Simulation summary

* Sc2InAlO6 [P-6m2], at 16 GPa: SevenNet-l3i5 (machine-learned potential) V/N 11.1 Å^3/atom
* AlIn3N4 [Pmm2]: PBE+D3(BJ) V/N 17.9 Å^3/atom
* ordered Si0.5Ge0.5 [P3m1], uniaxial strain ∥ [1-100]: -1.5%: GGA-PBE V/N 21.9 Å^3/atom
* strontium zirconium trioxide [P4mm], under 6 GPa: rigid-ion Morse (force field) (remark: doubtful) V/N 14.0 Å^3/atom; vs measured: SrZrO3 (Pnma) at ambient pressure: volume = 13.79 Å³/atom (diffraction)
* WCu [P4/mmm], -1% biaxial strain in the (001) plane: GGA-PBE V/N 13.9 Å^3/atom
* orthorhombic zinc silicon nitride, ε_biax = +2.4% in the (010) plane: MACE-MPA-0 (machine-learned potential) V/N 11.0 Å^3/atom
* α′-InAg3 [Pm-3m]: PET-OMAD-S (machine-learned potential) V/N 17.8 Å^3/atom; vs measured: volume = 17.79 Å³/atom (diffraction)
* ordered Mg0.4Zn0.6O [I-4m2]: PET-MAD-S 1.6 (machine-learned potential) V/N 11.8 Å^3/atom
* ordered Hf0.5Zr0.25Ti0.25O2 [C2/m]: MACE-MPA-0 (machine-learned potential) V/N 10.7 Å^3/atom
* TaAl5 [P6322]: PET-OMat-S (machine-learned potential) V/N 16.3 Å^3/atom
* GaInSb2 [P3m1]: LDA V/N 30.7 Å^3/atom
* Hg8FeTb2 [P4/mmm]: GGA-PBE V/N 23.9 Å^3/atom
* Ag2ClBr [R-3m], -1.5% biaxial strain in the (0001) plane: revPBE+D3(BJ) V/N 22.1 Å^3/atom
* ordered Hf0.5Ti0.5O2 [I-4m2]: LDA V/N 12.3 Å^3/atom
* GaS [R-3m], -2% uniaxial strain along [1-100]: LDA V/N 20.6 Å^3/atom; vs measured: unstrained GaS (P63/mmc): volume = 21.57 Å³/atom (diffraction)
* AlSc2N3 [I4/mmm]: r²SCAN V/N 10.6 Å^3/atom
* HfCr2CN2 [P-3m1], at 2 GPa: GGA-PBEsol (remark: doubtful) V/N 10.9 Å^3/atom
* Ge3SSeTe [Cm]: GGA-PBE V/N 24.4 Å^3/atom
* Mo2SSe3 [P-3m1], +1.6% biaxial strain in the (0001) plane: PET-OMat-S+D3(BJ) (machine-learned potential) V/N 19.6 Å^3/atom
* In4TeSe2S [P3m1]: PBE+D3(BJ) V/N 30.1 Å^3/atom
* Ti6TaHfSi8 [Pmm2]: SevenNet-l3i5 (machine-learned potential) V/N 15.3 Å^3/atom
* Y2AuP3 [P-6m2]: PET-OMAD-S (machine-learned potential) V/N 20.6 Å^3/atom
* AlB3As4 [Imm2], at 2 GPa: PBE+D3(BJ) V/N 17.7 Å^3/atom
* Mo3SnSe2Te6 [Imm2]: rVV10 V/N 26.5 Å^3/atom